[r2SCAN+D3(BJ)] Sc3AsS2Se4 [Cm]: electron effective mass = 0.77 m_e
[PBEsol] tetragonal Pt5MgAs [P4/mmm]: mean atomic volume = 16 Å³/atom
[HSE06] monoclinic Al3InN3As [Pm]: lowest Γ-point phonon frequency excluding acoustic modes (imaginary reported as negative) = 83.53 1/cm
[GFN1-xTB (tight binding)] zinc blende InN, +1.6% biaxial strain parallel to (001), zero out-of-plane strain (remark: without LO-TO splitting): highest Γ-point phonon frequency = 410 1/cm; vs experiment: InN (F-43m): highest zone-centre phonon 457 cm⁻¹ (film, Raman scattering)
[SOGGA] orthorhombic ordered PtSi0.25Ge0.75 [Pmm2]: calculated bandgap energy = 0.0 eV
[r2SCAN] monoclinic Pd3Ni3Na4 [Cm] (remark: doubtful): transverse wave speed cT in a polycrystalline solid = 2.030 km s⁻¹, elastic Debye temperature θD = 254.6 K
[B1WC] trigonal Si6GeC5 [P31m], under +1.5% shear between [1-100] and [0001]: calculated lowest direct band-gap energy E_dir = 2.331 eV
[mBEEF] tetragonal Ir2Zr2Ca [I4/mmm], -3% (001) biaxial strain: electronic DOS in a window of about ±0.2 eV centered on the Fermi energy = 0.623 states/eV per atom, strain energy = 21.08 meV per atom, average in-plane stress (tensile positive) = -5.481 GPa
[DD-RSH-CAM] rhombohedral WCd2MgO6 [R3], 7.5 GPa: calculated bandgap energy = 5.2 eV
[SCAN+rVV10] Si2Te [Cmcm], at 4 GPa: electronic DOS in a window of about ±0.2 eV centered on the Fermi energy = 0.161 states/eV per atom
[r2SCAN] monoclinic VWNb2C4 [Cm]: volumetric mass density = 9.062 g/cm^3, ⟨dNN⟩ = 2.154 Å, length of lattice vector a = 7.569 Å, lattice parameter b = 2.967 Å, unit-cell parameter c = 7.680 Å, angle between the a and c axes of the conventional cell = 95.17 deg
[PBEsol] LaAg4Si2 [I4/mmm]: electronic DOS in a window of about ±0.2 eV centered on the Fermi energy = 0.333 states/eV per atom
[r2SCAN] cubic HgW3 [Pm-3n]: electronic DOS in a window of about ±0.2 eV centered on the Fermi energy = 0.348 states/eV per atom
[r2SCAN] rocksaline MoMgN2, under +2.25% shear between [0001] and [11-20]: ⟨dNN⟩ = 2.111 Å, smallest first-neighbour distance of nitrogen = 2.107 Å, distance from nitrogen to the furthest atom in its first coordination sphere = 2.181 Å
[LDA+U] tetragonal ZrGd3O [P-4m2], ε_[001] = -4.5%, uniaxial: calculated bandgap energy = 0.0 eV
[MACE-MPA-0 (machine-learned potential)] rhombohedral Al4CuIr [R-3m]: B0 = 107 GPa
[vdW-DF-cx] orthorhombic SrMg3O4 [Cmmm] (remark: doubtful: it includes the strain energy of another functional's geometry): ΔHf = -2.8 eV atom⁻¹
[optPBE-vdW] cubic CoCr2 [Fd-3m]: calculated bandgap energy = 0.0 eV
[PBEsol] orthorhombic MgRh2Ca2 [Immm]: lowest Γ-point phonon frequency excluding acoustic modes (imaginary reported as negative) = 73.36 1/cm
[HISS] monoclinic Al3AsTe2 [C2/m]: mean atomic volume = 22 Å³/atom
[PBEsol] CsCaLaCl6 [P312] (remark: doubtful): directional harmonic mean hole mass ⟨1/mh*⟩⁻¹ = 1.861 m_e
[r2SCAN] Mg3AsBr3 [Pm] (remark: doubtful): directional harmonic mean hole mass ⟨1/mh*⟩⁻¹ = 0.565 m_e
[optB88-vdW] BaZn4Si3 [P4/mmm]: electronic DOS in a window of about ±0.2 eV centered on the Fermi energy = 0.239 states/eV per atom
[r2SCAN] trigonal IrLiRb2Br6 [P-3m1]: lowest Γ-point phonon frequency excluding acoustic modes (imaginary reported as negative) = 25.93 1/cm, average electronic part of the relative permittivity = 3.281, mean long-wavelength refractive index = 1.811, birefringence (ne − no) = -0.011
[HSE06] tetragonal ordered AlSb0.5As0.5 [P-4m2] (remark: doubtful: it includes the strain energy of another functional's geometry): excess enthalpy over a mechanical mixture of F-43m AlAs and F-43m AlSb = 36.71 meV per atom
[r2SCAN] tetragonal ZnLiAs [P4/nmm]: ΔHf = -0.6 eV atom⁻¹
[WC] Mg2ScCu [P4mm] (remark: doubtful: it includes the strain energy of another functional's geometry): ΔHf = -0.1 eV atom⁻¹
[r2SCAN] hexagonal FeGe, ε_[1-100] = -2.4%, uniaxial: length of lattice vector a = 4.908 Å, unit-cell parameter c = 4.121 Å, volumetric mass density = 7.325 g/cm^3, ⟨dNN⟩ = 2.470 Å, smallest first-neighbour distance of iron = 2.454 Å, distance from iron to the furthest atom in its first coordination sphere = 2.515 Å; vs experiment: FeGe (hexagonal B35 (CoSn-type) kagome, undistorted 1x1x1, P6/mmm): a = 4.995, c = 4.053 Å (single crystal, 300 K, single-crystal X-ray diffraction)
[HISS+SOC] KNaHgF6 [P312]: mean atomic volume = 18 Å³/atom
[HISS] triclinic Bi4MgO8 [P-1], -2% (001) biaxial strain: mean atomic volume = 15 Å³/atom
[r2SCAN] trigonal AlGa4ScN6 [P3m1]: lowest Γ-point phonon frequency excluding acoustic modes (imaginary reported as negative) = 68.58 1/cm, average electronic part of the relative permittivity = 5.420, mean long-wavelength refractive index = 2.328, birefringence (ne − no) = -0.007
[GW (G0W0@r2SCAN)] tetragonal ordered Ga0.5Al0.5N [P-4m2], -0.8% (001) biaxial strain (remark: doubtful: the differences between the cells may be largely numerical noise or rounding): calculated bandgap energy = 4.5 eV